Simulation summary

[MACE-MPA-0 (machine-learned potential)] ordered Zr3Al0.5Ga0.5N (Amm2): transverse acoustic velocity vT in polycrystalline form = 3.411 km/s, elastic Debye temperature θD = 438.3 K
[BEEF-vdW] C3 Nb2 Y2 (P-1), neutral Y(Nb) defect, 35-atom host supercell, chemical potentials taken from the elemental phases (remark: doubtful: it includes the strain energy of another functional's geometry): ΔEf = 0.98 eV
[DFT-r2SCAN] Ge2 Sb2 Se1 Te4 (Cm), (010) face, 8.9 Å thick: calculated energy gap = 0.23 eV; vs experiment: Ge2 Sb2 Se1 Te4 (alloy, R-3m): band gap = 0.59 eV (film, FTIR reflectance and ellipsometry)
[DFT-PBEsol] H2 Li1 N1, neutral V(H) defect in a sheet, supercell of 48 atoms: ionization potential = 4.33 eV
[HSEsol] MoCrC (P3m1): average DOS within approximately ±0.4 eV of the Fermi level = 0.490 states/eV per atom
[optB88-vdW] Mo1 Se1 Te5 Ti2 (Cm): average DOS within approximately ±0.4 eV of the Fermi level = 0.774 states/eV per atom
[DFT-PBEsol] N1 Zn1 Zr2 (Cmcm), (100) face, 8.1 Å thick: surface energy γ = 2.19 J m-2
[DFT-r2SCAN] YAuGa6 (P4/mmm), neutral Y-on-Ga antisite (next to 5 Ga), 32-atom cell: mean outward relaxation of the nearest neighbours around the defect = 0.036 Å, largest displacement of a host atom = 0.962 Å
[PET-OMAD-S (machine-learned potential)] Pt6 Sc1 Zn1 (P4/mmm), Hg(Zn) defect, 1/4 substitution: substitution energy E_sub = 1.36 eV
[N12] Ba2 Cl2 Ni1 O10 Te4 (P-1), neutral V(O) defect (site 1 of 5), supercell of 38 atoms: net spin magnetic moment per cell = 3.997 μ_B, maximum atom-resolved spin moment = 1.463 μ_B
[vdW-DF-cx] Ba1 Se3 Ta1 (P6_3/mmc), (10-10) face, 12.3 Å thick: average DOS within approximately ±0.2 eV of the Fermi level = 0.322 states/eV per atom
[DFT-PBEsol] Sc1 Zn3 Zr1, (010)-cut slab, thickness t ≈ 13 Å (ordered-cell indices): cell parameter a = 3.207 Å, unit-cell parameter b = 4.253 Å, nearest-neighbor distance averaged over all atoms = 2.618 Å, out-of-plane distance between the outermost atoms = 10.58 Å